Cu2Ir (C2/m) by r2SCAN -> lowest zone-centre optic mode frequency (negative when imaginary) 84.93 cm^-1
TiMg2GeO6 (C2/m) by PBEsol -> hole conductivity effective mass (directional harmonic mean) 0.975 m₀, Voigt–Reuss–Hill shear modulus 78.03 GPa, E_Hill 203.7 GPa, Poisson's ratio from the Hill-averaged bulk and shear moduli 0.305, v_L (polycrystal) 7.714 km s⁻¹
C49 hafnium disilicide (Cmcm), 16 GPa by LDA (VWN) -> calculated band gap E_g 0.00 eV [experiment: HfSi2 (Cmcm) at ambient pressure: band gap 0 eV (metallic, no gap)]
AlCu7 (Fm-3m) by HSE06 -> atomic volume 12.3 Å^3/atom
TaSe2 (tantalum diselenide) (R-3m), under +3.38% shear between [1-100] and [11-20] by rev-vdW-DF2 -> N(E) within ~0.2 eV of E_F 0.563 states/eV per atom, mean Fermi velocity ⟨v_F⟩ 4.840 10⁵ m/s, strain energy 4.331 meV atom⁻¹, shear stress component 1.769 GPa
Mn3BeTe4 (P3m1), in the BeCd3Te4 lattice by HSE06 -> calculated band gap E_g 1.84 eV
Hf3N4 (Fd-3m) by optB88-vdW -> atomic volume 13.3 Å^3/atom [experiment: Hf3N4 (I-43d): volume 10.75 Å³/atom (diffraction)]
Ba2ScSbO6 (Fm-3m) by r2SCAN (remark: without LO-TO splitting) -> highest optical phonon frequency at Γ 748 cm^-1
TlSrNaCl6 (P312) by r2SCAN (remark: without LO-TO splitting) -> highest optical phonon frequency at Γ 238 cm^-1
KRbAl2Si2 (P4mm) by r2SCAN+rVV10 (remark: doubtful: it includes the strain energy of another functional's geometry) -> formation energy per atom -0.14 eV per atom
HgCu2GeTe2SSe (Cm), uniaxial strain ∥ [001]: +2.4% by r2SCAN -> N(E) within ~0.2 eV of E_F 0.071 states/eV per atom, strain energy 2.961 meV atom⁻¹, stress along the uniaxial loading direction (positive for tension) 1.599 GPa
MgCa2SrO4 (Cmmm) by HSE06 (remark: doubtful: it includes the strain energy of another functional's geometry) -> mixing energy relative to Ca3MgO4 and Sr3MgO4 in the Cmmm structure -4.562 meV atom⁻¹